compound  symmetry  case  method  remark  result  measured
Ge2Au2Te5  P-3m1  P-3m1 order with 0% unlike pairs  r2SCAN  -  density of states within about 0.4 eV of the Fermi level 0.503 states/eV per atom  -
WMoCo2Al4  Pmm2  -  PBE  not the ground state  density 7.531 g/cm³; mean distance to the nearest neighbour 2.588 Å; lattice constant a 3.504 Å; lattice constant b 3.862 Å; lattice constant c 8.237 Å; mean distance from the W site to its 12 nearest neighbours 2.766 Å  -
VTaNb2N4  P3m1  -  PET-MAD-S 1.6 (machine-learned potential)  -  shear modulus (Hill average) 219.3 GPa; Young's modulus (Hill average) 522.7 GPa; elastic constant C11 545.7 GPa; elastic constant C12 144.8 GPa; elastic constant C13 112.5 GPa; elastic constant C33 723.4 GPa  -
MnGa2O4  Fd-3m  -  PBEsol+U  doubtful  hole mass (harmonic mean over directions) 2.756 m_e  -
In3PSb2  I-4m2  -  PBEsol  -  density 5.465 g/cm³; mean distance to the nearest neighbour 2.703 Å; lattice constant a 4.460 Å; lattice constant c 18.91 Å; mean distance from the In site to its 4 nearest neighbours 2.733 Å  -
WMoN2  P-3m1  -  SevenNet-l3i5 (machine-learned potential)  -  shear modulus (Hill average) 123.0 GPa; Young's modulus (Hill average) 327.3 GPa; elastic constant C11 472.6 GPa; elastic constant C12 246.8 GPa; elastic constant C13 210.6 GPa; elastic constant C33 617.7 GPa  -
rhombohedral ScBi2AlO6  R3, no. 146  -  SevenNet-l3i5 (machine-learned potential)  -  elastic constant C44 49.15 GPa; Poisson's ratio (Hill average) 0.281; longitudinal speed of sound in a polycrystal 4.857 km/s; transverse speed of sound in a polycrystal 2.680 km/s; elastic Debye temperature 381.5 K  -
orthorhombic Zr2Nb3CN4  Immm, no. 71  under biaxial strain of -1% in the (001) plane  PBE  -  calculated band gap 0.00 eV  -
monoclinic TaVO5  P2/m, no. 10  at 15 gigapascals  PBEsol  -  hole mass (harmonic mean over directions) 2.147 m_e  -
hexagonal HfB2  -  -  r2SCAN  -  density of states within about 0.2 eV of the Fermi level 0.093 states/eV per atom; shear modulus (Hill average) 254.4 GPa; Young's modulus (Hill average) 576.6 GPa; elastic constant C11 625.0 GPa; elastic constant C12 68.08 GPa; elastic constant C13 128.3 GPa  shear modulus = 228 GPa, Young's modulus = 500 GPa (polycrystal)
monoclinic Hg2ZnSe3  C2, no. 5  -  r2SCAN+D3(BJ)  -  hole mass (harmonic mean over directions) 1.058 m_e  -
orthorhombic TaNbSb2  Imm2, no. 44  -  PBEsol  -  formation energy -0.04 eV/atom  -
WS2  -  sheet, +3.2% uniaxial strain in its plane, at right angles to a shortest lattice vector  HSE06@PBE  -  calculated smallest direct gap 2.131 eV  -
trigonal MgPb2Zn3Se6  P31m, no. 157  lattice fixed to that of MgCd2Zn3Se6  LDA  -  mean distance to the nearest neighbour 2.433 Å; mean distance from the Pb site to its 4 nearest neighbours 2.777 Å  -
trigonal Ti2CN  P-3m1, no. 164  -  PBEsol  doubtful: it includes the strain energy of another functional's geometry  formation energy -1.42 eV/atom  -
rhombohedral Ga2AsBr  R3m, no. 160  under biaxial strain of +0.5% in the (0001) plane  LDA  without LO-TO splitting  highest zone-center phonon 281 cm-1  -
tetragonal GaAlSb2  P-4m2, no. 115  -  PBEsol  -  bulk modulus 53 GPa  -
orthorhombic Ba3Ti2O7  Fmm2, no. 42  -  PBEsol  -  electron effective mass 0.83 m_e  -
B1 InN  -  -  PW91  -  shear modulus (Hill average) 93.36 GPa; Young's modulus (Hill average) 234.6 GPa; elastic constant C11 251.0 GPa; elastic constant C12 115.6 GPa; elastic constant C44 115.8 GPa; Poisson's ratio (Hill average) 0.257  -
tetragonal Y2Mn2O3S3  P-4m2, no. 115  -  PBEsol  -  volume 15.6 Å³/atom  -
ZrSnS4  -  freestanding sheet, lattice fixed to that of ZrSnSe4  HSE06  -  calculated smallest direct gap 1.548 eV  -
monoclinic MgZnO2  Cm, no. 8  under biaxial strain of -3% in the (001) plane  PET-OMat-S+D3(BJ) (machine-learned potential)  -  energy relative to the unstrained cell 12.63 meV/atom; mean in-plane stress, positive in tension -5.702 GPa  -
orthorhombic BaPbTi2O6  Pmm2, no. 25  lattice fixed to that of SrPbTi2O6  LAK  -  calculated smallest direct gap 3.347 eV  -
monoclinic Sr2ScNbO6  C2/c, no. 15  -  PBEsol  doubtful  hole mass (harmonic mean over directions) 1.989 m_e  -